Simulation summary

Cs$_2$Ge$_3$Te$_5$ in C2/m, monoclinic | DFT (PBEsol) | compression modulus 19 GPa
Sc$_5$MgN$_6$ in C2/m, monoclinic | PET-OMAD-S (machine-learned potential) | compression modulus 194 GPa
GaAlS2Se in Cmc21 | MACE-MPA-0+D3(BJ) (machine-learned potential) | compression modulus 36 GPa
SnPd$_2$BaSb in P4/nmm, tetragonal | PET-MAD-S 1.6 (machine-learned potential) | compression modulus 71 GPa
HfNb2IrO8 in Cmmm | DFT (PBEsol) | compression modulus 250 GPa
AlBa$_2$LiS$_4$ in P2$_1$/m, monoclinic | DFT (PBEsol) | compression modulus 47 GPa
SiGe$_4$C$_3$ in I-42m, tetragonal | DFT (PBEsol) | compression modulus 146 GPa
Ni$_5$MgTe$_6$ in P-31m, trigonal | DFT (r2SCAN) | compression modulus 88 GPa
Sc$_4$C$_3$ in I-43d, cubic | PET-OMat-S (machine-learned potential) | compression modulus 110 GPa; vs measured: bulk modulus 157 GPa
Al2VO5 in Cmcm | MACE-MPA-0 (machine-learned potential) | compression modulus 186 GPa
CuPt$_2$Co$_4$ in R-3m, rhombohedral | DFT (PBEsol) | compression modulus 233 GPa
Ti4Au4Al3Tl in P-43m | DFT (r2SCAN) | compression modulus 126 GPa